{"compound": "cesium silver titanium sulfide (Cs2Ag2TiS4)", "space_group": "P4_2/mcm", "method": "BEEF-vdW", "a-axis lattice constant [Å]": 6.180, "unit-cell parameter c [Å]": 14.075, "expt.": "a = 6.024, c = 13.566 Å (153 K, X-ray diffraction)"}
{"compound": "GdIr2", "space_group": "Fd-3m", "method": "optB86b-vdW", "a-axis lattice constant [Å]": 7.562, "expt.": "a = 7.55 Å (C15 Cu2Mg type)"}
{"compound": "potassium niobium sulfide (K4Nb2S11)", "space_group": "Pca2_1", "method": "rev-vdW-DF2", "a-axis lattice constant [Å]": 13.134, "unit-cell parameter b [Å]": 7.413, "unit-cell parameter c [Å]": 17.849, "expt.": "a = 13.107, b = 7.471, c = 17.966 Å (293 K, diffraction, on the paper's own axes)"}
{"compound": "C15 HfV2", "space_group": "Fd-3m", "method": "r²SCAN+D3", "a-axis lattice constant [Å]": 7.316, "expt.": "a = 7.382 Å (polycrystal, 295 K, powder X-ray diffraction)"}